DFT results

Crystal & Symmetry & Functional & Remark & Volume [Å³ per atom] & experiment \\
\hline
Mn$_2$TiS$_4$ & C2/m & DFT-PBEsol & - & 15 & - \\
Mg2Zr6Co3Ru5 & Pm & DFT-r2SCAN & - & 16 & - \\
ordered AlP$_{0.5}$As$_{0.5}$ & I-42d & DFT-r2SCAN & - & 22 & - \\
CaCu$_2$As$_2$ & P-3m1 & DFT-PBEsol & - & 19 & - \\
Ti$_3$Ir$_2$Ge$_3$ & P-62m & r²SCAN+SOC & - & 16 & - \\
AlBiO$_3$ & C2/m & SevenNet-0 (machine-learned potential) & - & 12 & - \\
WC-type RuB & - & DFT-PBEsol & - & 10 & - \\
ordered Ta$_{0.5}$Nb$_{0.5}$WCo$_6$ & Fmm2 & DFT-r2SCAN & doubtful & 12 & - \\
Be1 Hg1 S4 Zn2 & No. 160 & DFT-r2SCAN & - & 20 & - \\
WAgCu & I4mm & DFT-PBEsol & - & 14 & - \\
MgS & Cm & DFT-HSE06 & - & 23 & MgS (Fm-3m): volume = 17.61 Å³/atom (diffraction) \\
HfZr$_2$N & Immm & DFT-r2SCAN & - & 18 & - \\
YNiAlGa & Cmc2$_1$ & HISS & - & 17 & - \\
Nb6Mo5Ru & Immm & DFT-PBEsol & - & 16 & - \\
NaLi$_2$AgI$_4$ & Aem2 & DFT (LDA) & - & 33 & - \\
In$_2$ScAg$_3$ & P4/mmm & DFT-PBEsol & - & 20 & - \\
Sc2Cu3 & I4/mmm & DFT-r2SCAN & - & 16 & - \\
Sr$_2$CdSb$_2$ & Cmc2$_1$ & PET-OMAD-S (machine-learned potential) & - & 33 & - \\
ordered Sn$_{0.6}$Si$_{0.1}$Ge$_{0.3}$ & Imm2 & DFT-PBEsol & - & 29 & - \\
ordered Na$_{0.5}$Li$_{0.5}$VSe$_{1.25}$S$_{0.75}$ & Cm & DFT-r2SCAN & - & 17 & - \\
Ti$_8$MnWCo$_2$ & C2/m & DFT (LDA) & - & 14 & - \\
ordered Sn$_{0.625}$Ge$_{0.375}$P & Cm & rev-vdW-DF2 & - & 25 & - \\
PdSe & R3m & PET-MAD-S 1.6 (machine-learned potential) & - & 19 & PdSe (P42/mbc): volume = 19.50 Å³/atom (153 K, diffraction) \\
ZrInAl$_2$ & I-4m2 & PET-MAD-S 1.6 (machine-learned potential) & - & 19 & - \\
Ir3Co & P-6m2 & MACE-MPA-0 (machine-learned potential) & - & 14 & - \\
ordered Cu$_2$ZnSi$_{0.5}$Ge$_{0.5}$Se$_4$ & Amm2 & PET-OMAD-S+D3(BJ) (machine-learned potential) & - & 20 & - \\
ordered SrPbSTe$_{0.5}$Se$_{0.5}$ & Pm & MACE-MPA-0 (machine-learned potential) & - & 31 & - \\
ordered NbMo$_{0.5}$W$_{0.5}$S$_3$Se & P1 & GFN1-xTB (tight binding) & - & 17 & - \\
Hg3Zn2Te5 & C2 & optB88-vdW & - & 34 & - \\
Sc$_8$As$_3$PSe$_4$ & R-3m & DFT-r2SCAN & - & 20 & - \\
ordered Hf$_{0.5}$Ti$_{0.5}$WO$_4$ & Imm2 & PET-OMAD-S (machine-learned potential) & - & 11 & - \\
MoNi$_5$ & P-62m & PET-OMat-S (machine-learned potential) & - & 11 & - \\